[DFT (PBEsol)] hexagonal diamond elemental silicon, +3% (10-10) biaxial strain: volume = 21 A^3/atom [measured: unstrained Si (Fd-3m): volume 20.02 Å³/atom (298 K, diffraction)]
[DFT (PBEsol)] MoCo2Ag in P4/mmm: calculated VBM–CBM gap = 0.0 eV
[DFT (PBE)] ZrNiGe in F-43m, constrained to the TiNiGe lattice: maximum local spin moment = 0.000 Bohr magnetons
[PET-OMAD-S (machine-learned potential)] Li2AuSn in F-43m, under 8 GPa: volume = 15 A^3/atom [measured: Li2AuSn (F-43m) at ambient pressure: volume 16.68 Å³/atom (diffraction)]
[DFT (r2SCAN)] LaCu2 in P6/mmm: ρ0λ within the basal plane = 10.07 10⁻¹⁶ Ω m², (ρλ)_c = 15.69 10⁻¹⁶ Ω m²
[DFT (PBE)] rock-salt hafnium monoboride in Fm-3m: DOS within ~0.2 eV of EF = 0.555 states/eV per atom, mean Fermi velocity ⟨vF⟩ = 6.758 10⁵ m/s, shear modulus (VRH average) = 88.28 GPa, aggregate Young's modulus Y (VRH) = 226.3 GPa, elastic modulus C11 = 397.0 GPa, elastic modulus C12 = 61.01 GPa
[DFT (PBE)] tetragonal platinous sulfide: volume = 19 A^3/atom [measured: volume 18.36 Å³/atom (diffraction)]
[DFT (PBEsol)] tiemannite (mercury(II) selenide): volume = 29 A^3/atom [measured: volume 27.98 Å³/atom (diffraction)]